Benchmark for K2ZnF4 (I4/mmm)

### Lattice constant c
| source | value | notes |
|---|---|---|
| PBEsol | 12.99 Å | calculated |
| HSE06 | 13.14 Å | calculated |
| r2SCAN | 13.04 Å | calculated |
| lab | 13.11 Å | 298 K, powder X-ray diffraction |
| lab | 13.05 Å | K2NiF4 type |
| lab | 13.109 Å | K2NiF4 type |

### Lattice constant a
| source | value | notes |
|---|---|---|
| r2SCAN | 4.047 Å | calculated |
| HSE06 | 4.087 Å | calculated |
| PBEsol | 4.067 Å | calculated |
| lab | 4.058 Å | diffraction |
| lab | 4.056 Å | 298 K, powder X-ray diffraction |

### Volume
| source | value | notes |
|---|---|---|
| LDA | 14.34 Å³/atom | calculated |
| r2SCAN | 15.26 Å³/atom | calculated |
| PBEsol | 15.35 Å³/atom | calculated |
| PBE | 16.24 Å³/atom | calculated |
| SevenNet-l3i5 (machine-learned potential) | 16.28 Å³/atom | calculated |
| r2SCAN0 | 15.03 Å³/atom | calculated |
| PET-MAD-S 1.6 (machine-learned potential) | 15.26 Å³/atom | calculated |
| rev-vdW-DF2 | 15.56 Å³/atom | calculated |
| HSE06 | 15.66 Å³/atom | calculated |
| r2SCAN+D3(BJ) | 15.04 Å³/atom | calculated |
| r2SCAN+rVV10 | 15 Å³/atom | calculated |
| PBE0 | 15.63 Å³/atom | calculated |
| lab | 15.42 Å³/atom | diffraction |